Calculated properties

Crystal, Symmetry, Case, observed, Functional, Calculated smallest direct gap [eV]
ZrSi₂O₆, C2, "ε_[010] = +3.6%, uniaxial", -, DFT-LDA, 5.183
alpha-Si3N4, P31c, +3% biaxial strain in the (0001) plane, "unstrained Si3N4 (P31c): optical gap 5.6 eV (powder, diffuse reflectance edge)", r2SCAN0, 6.699